{"compound": "rock-salt TiC", "space_group": "Fm-3m, No. 225", "system": "+1% uniaxial strain along [001]", "method": "MACE-MPA-0 (machine-learned potential)", "softest optical mode frequency at q = 0 (negative if unstable) [cm-1]": 436.2}
{"compound": "NbZrPb2O6", "space_group": "Fm-3m, No. 225", "method": "TPSS", "near-Fermi-level density of states (DOS, window half-width ≈ 0.2 eV) [states/eV per atom]": 0.369}
{"compound": "Sc4YN5", "space_group": "I4/m, No. 87", "system": "+2% biaxial strain in the (110) plane, other dimensions held", "method": "r2SCAN", "theoretical min. direct gap [eV]": 1.134}
{"compound": "ZnSiO3", "space_group": "R32, No. 155", "method": "PBEsol", "m_e* [m_e]": 0.32}
{"compound": "h-BN", "space_group": "P63/mmc, No. 194", "system": "-1% biaxial strain in the (0001) plane", "method": "TPSS", "m_e* [m_e]": 0.52}
{"compound": "Ni5PtGe2Si4", "space_group": "Pm, No. 6", "method": "MACE-MPA-0 (machine-learned potential)", "softest optical mode frequency at q = 0 (negative if unstable) [cm-1]": 78.38}
{"compound": "PtNiGe", "space_group": "Pm", "system": "-2% uniaxial strain along [001]", "method": "SevenNet-0 (machine-learned potential)", "atomic volume [Å3/atom]": 14.3}
{"compound": "CrTiC", "space_group": "P3m1, No. 156", "method": "MACE-MPA-0 (machine-learned potential)", "softest optical mode frequency at q = 0 (negative if unstable) [cm-1]": 183.3}
{"compound": "Ga2Ca3O5Cl2", "space_group": "I4/mmm, No. 139", "system": "-2% uniaxial strain along [110]", "method": "PBE+D3(BJ)", "atomic volume [Å3/atom]": 14.0}
{"compound": "Ag", "space_group": "Fm-3m", "method": "revPBE", "atomic volume [Å3/atom]": 18.4, "experimental value": "volume = 17.06 Å³/atom (diffraction)"}
{"compound": "Co4Pd", "space_group": "Cmcm", "system": "+1.5% uniaxial strain along [100]", "method": "PBE", "longest Co bond length in the first coordination shell [Å]": 3.048, "average lateral strain [%]": -0.496}
{"compound": "ZrHfS2Se2", "space_group": "P3m1, No. 156", "system": "+1.2% biaxial strain in the (0001) plane", "method": "PBE+D3(BJ)", "hole conductivity effective mass (directional harmonic mean) [m_e]": 0.555, "energy difference ΔE with respect to the unstrained lattice [meV atom⁻¹]": 2.683, "average in-plane stress (σ_xx + σ_yy)/2 (tensile > 0) [GPa]": 1.667}
{"compound": "Ti2SnO6", "space_group": "C222, No. 21", "method": "r2SCAN", "remark": "doubtful: it includes the strain energy of another functional's geometry", "formation energy from the elements [eV/atom]": -2.61}
{"compound": "aphthitalite (NaK3S2O8)", "system": "-1.2% biaxial strain in the (10-10) plane", "method": "PET-OMAD-S (machine-learned potential)", "energy difference ΔE with respect to the unstrained lattice [meV atom⁻¹]": 0.936, "average in-plane stress (σ_xx + σ_yy)/2 (tensile > 0) [GPa]": -0.888}
{"compound": "rock-salt LaP", "method": "PW91", "bulk modulus B [GPa]": 72, "experimental value": "bulk modulus = 67 GPa"}
{"compound": "rock-salt TlI", "system": "+1% biaxial strain in the (001) plane, other dimensions held", "method": "PBE", "average nearest-neighbor distance [Å]": 3.563, "shortest Tl–neighbor distance in the first coordination shell [Å]": 3.563, "longest Tl bond length in the first coordination shell [Å]": 3.599}